Task: estimate the DFT-HSE06 result for SnSe (tin selenide) (P6_3/mmc, no. 194).
Answer: theoretical band gap 0.00 eV
Measurements on SnSe (orthorhombic Pnma layered) find a band gap of 0.94 eV (powder, 300 K, diffuse reflectance).

Task: estimate the r2SCAN+SOC result for intermetallic ZrGa (Cmcm, no. 63).
Answer: theoretical band gap 0.00 eV

Q: What does BEEF-vdW give for ZrRh4Ga3 (R-3m) (-2% biaxial strain in the (0001) plane)?
A: The theoretical band gap is 0.00 eV.

Q: What does DFT-HSE06 give for LaLuCu2O6 (R32) (at 4 GPa)?
A: The theoretical band gap is 0.00 eV.

Task: estimate the PBEsol+SOC result for MnFeCoPd (I-4m2) (remark: not the ground state).
Answer: theoretical band gap 0.00 eV

Task: estimate the MN15 result for KAlSe2 (potassium aluminum selenide) (I-42d, no. 122) (at 4 gigapascals).
Answer: theoretical band gap 5.10 eV

Task: estimate the TM result for WB4 (Immm) (+2.25% shear strain between [100] and [010]).
Answer: theoretical band gap 0.00 eV

Q: What does HISS give for CH7N7O4 (Pc, no. 7)?
A: The theoretical band gap is 4.50 eV.

Q: What does r2SCAN+rVV10 give for Sn2SeTe (Pmn21) (+2.4% uniaxial strain along [100], other dimensions held)?
A: The theoretical band gap is 0.82 eV.

Task: estimate the r2SCAN+rVV10 result for Zn2Hg2SSe3 (P3m1, no. 156).
Answer: theoretical band gap 0.24 eV

Q: What does vdW-DF-C09 give for WMoO6 (tungsten molybdenum oxide) (R3m, no. 160) (-1% (0001) biaxial strain)?
A: The theoretical band gap is 1.93 eV.

Task: estimate the DFT-r2SCAN result for shandite-type Rh3Pb2S2 (+0.8% (0001) biaxial strain).
Answer: theoretical band gap 0.00 eV